DFT results

Within PET-MAD-S 1.6 (machine-learned potential), TaNbN$_{2}$ (space group #187) (+1.5% biaxial strain in the (0001) plane) is found to have a strain energy E$_{s}$ of 9.100 meV atom⁻¹ and an average in-plane stress (σ$_{xx}$ + σ$_{yy}$)/2 (tensile > 0) of 8.818 GPa.
Within DFT-r2SCAN, AuInMn$_{3}$O$_{8}$ (space group #8) is found to have a total magnetic moment per atom of 0.69 μB/atom.
Within WC, Sn$_{3}$SiGe$_{4}$ (space group #8) (-1% biaxial strain in the (001) plane) is found to have a mean atomic volume of 26.9 A^3/atom.
When NiFe (tetrataenite, P4/mmm) is measured, the density is 8.275 g/cm³ (calculated from cell). NiFe (space group #166) was studied in DFT-PBEsol, where its cell length a equals 2.473 angstrom, its c-axis lattice parameter equals 12.21 angstrom, its ρ$_{calc}$ equals 8.821 g/cm^3 and its mean nearest-neighbour (NN) spacing equals 2.473 angstrom.
AuO2F6 (space group P-1) (+3% biaxial strain in the (001) plane) was studied in r2SCAN+D3(BJ) (remark: doubtful: the average over energy may be far from the value at the Fermi level itself, and can even change the other way), where its DOS within ~0.2 eV of E$_{F}$ equals 0.776 states/eV per atom.
Within DFT (LDA), Cr2Nb2C3Si (space group P3m1) (+1% biaxial strain in the (0001) plane) is found to have a total magnetic moment per atom of 0.15 μB/atom.
bismuth scandium oxide (BiScO$_{3}$) (space group #221) was studied in DFT-PBEsol (remark: doubtful: it includes the strain energy of another functional's geometry), where its energy relative to the R3c phase equals 308.4 meV atom⁻¹.
GeSi3O8 (space group C2) (-1% biaxial strain in the (001) plane) was studied in MACE-MPA-0+D3(BJ) (machine-learned potential), where its strain energy E$_{s}$ equals 0.579 meV atom⁻¹ and its average in-plane stress (σ$_{xx}$ + σ$_{yy}$)/2 (tensile > 0) equals -0.672 GPa.
SnSiO$_{4}$ (space group #46) was studied in DFT (LDA) (remark: doubtful), where its m$_{h}$* (harmonic average over directions) equals 1.786 m0.
Experimentally, BaTiO3 (P4mm) has a band gap of 3.1 eV (undoped, approximate). Within GW (G₀W₀@LDA), tetragonal BaTiO3 (space group P4mm) (+0.5% biaxial strain in the (001) plane) is found to have a calculated band gap E$_{g}$ of 3.34 eV.
Within DFT-PBEsol, MnFe$_{2}$ (space group #12) (+2.4% uniaxial strain along [001], other dimensions held) is found to have a calculated band gap E$_{g}$ of 0.00 eV.
Within DFT-PBEsol, Ti$_{4}$TaW$_{3}$C$_{4}$ (space group #8) (+3% biaxial strain in the (001) plane) is found to have a DOS within ~0.4 eV of E$_{F}$ of 0.656 states/eV per atom, a strain energy E$_{s}$ of 21.64 meV atom⁻¹ and an average in-plane stress (σ$_{xx}$ + σ$_{yy}$)/2 (tensile > 0) of 9.267 GPa.
Within DFT-PBEsol, VCoAg (space group #44) (+3% biaxial strain in the (001) plane) (remark: doubtful) is found to have a DOS within ~0.2 eV of E$_{F}$ of 0.897 states/eV per atom and an average v$_{F}$ of 1.941 10⁵ m/s.
HfTa (space group #65) (+1.5% shear strain between [001] and [010]) was studied in DFT-PBE, where its calculated band gap E$_{g}$ equals 0.00 eV.
ordered Al<sub>0.5</sub>In<sub>0.5</sub>GaS<sub>3</sub> (space group R3) (uniaxial [11-20] strain of -1.5%) was studied in PBE+D3, where its strain energy E$_{s}$ equals 1.281 meV atom⁻¹ and its axial stress under uniaxial loading (tensile positive) equals -1.486 GPa.
Hg3SeTe2 (space group Imm2) was studied in DFT-PBEsol, where its ΔH$_{f}$ equals -0.16 eV/atom.
2H-gold was studied in PBEsol+D3(BJ), where its DOS within ~0.2 eV of E$_{F}$ equals 0.294 states/eV per atom and its average v$_{F}$ equals 12.97 10⁵ m/s.
Experiment gives GaAs (cubic, F-43m) a bulk modulus of 75 GPa. Within GFN1-xTB (tight binding), gallium monoarsenide (GaAs) (space group #166) is found to have a B$_{0}$ of 50 GPa.
Within DFT-r2SCAN, SrTiNi2Zn (space group Amm2) (-1% biaxial strain in the (001) plane) is found to have a cell length a of 3.204 angstrom, a b-axis lattice constant of 3.734 angstrom, a c-axis lattice parameter of 15.21 angstrom, a ρ$_{calc}$ of 5.811 g/cm^3, a mean nearest-neighbour (NN) spacing of 2.489 angstrom and a smallest first-neighbour distance of strontium of 3.006 angstrom.
Within PET-OMat-S (machine-learned potential), SnGe$_{3}$Si$_{2}$N$_{8}$ (space group #6) (-0.5% biaxial strain in the (001) plane) is found to have a mean atomic volume of 12.5 A^3/atom.
SnTe2 (space group Fd-3m) (-1.5% biaxial strain in the (001) plane) was studied in DFT (LDA), where its mean atomic volume equals 29.2 A^3/atom.
Ba$_{4}$Mg$_{2}$In$_{2}$Si$_{3}$Ge (space group #42) (+0.5% uniaxial strain along [001]) was studied in DFT-PBEsol, where its DOS within ~0.4 eV of E$_{F}$ equals 0.487 states/eV per atom, its strain energy E$_{s}$ equals 0.189 meV atom⁻¹ and its axial stress under uniaxial loading (tensile positive) equals 0.421 GPa.
Al2NP (space group P-4m2) was studied in PET-OMAD-S (machine-learned potential) (remark: without LO-TO splitting), where its highest phonon wavenumber at q = 0 (without LO–TO splitting) equals 534 cm^-1.
Within DFT-r2SCAN, Ni$_{4}$GeSn (space group #187) (at 5 GPa) is found to have a DOS within ~0.2 eV of E$_{F}$ of 0.572 states/eV per atom.
Within PBE+D3(BJ), Ti$_{3}$MoS$_{8}$ (space group #187) (+0.8% uniaxial strain along [11-20]) is found to have a mean atomic volume of 18.1 A^3/atom.
L1₁-ordered CuPt was studied in DFT-PBE, where its mean atomic volume equals 14.0 A^3/atom.
HgZnSn$_{2}$O$_{6}$ (space group #146) was studied in PBE0@PBE, where its calculated band gap E$_{g}$ equals 2.67 eV.
Within CHGNet 0.3.0 (machine-learned potential), an atomically thin sheet of MnTiCl$_{6}$ (+1.2% biaxial strain in its plane) is found to have a strain energy E$_{s}$ of 1.190 meV atom⁻¹ and a mean in-plane 2D stress (positive = tensile) of 0.319 N/m.
Within GW (G₀W₀@LDA), CdI2-type hafnium(IV) sulfide (-0.8% biaxial strain in the (0001) plane) is found to have a calculated minimum direct band gap of 2.799 eV.
InAlAsP (space group #25) was studied in PET-OMat-S (machine-learned potential), where its mean atomic volume equals 24.8 A^3/atom.
Within DFT-PBEsol, CdCoO$_{2}$ (space group #26) is found to have a ΔH$_{f}$ of -0.80 eV/atom.
Experiment gives unstrained SrCu4As2 (R-3m) a volume of 17.08 Å³/atom (diffraction). SrCu4As2 (space group R-3m) (-1% biaxial strain in the (0001) plane) was studied in DFT-r2SCAN, where its mean atomic volume equals 16.6 A^3/atom.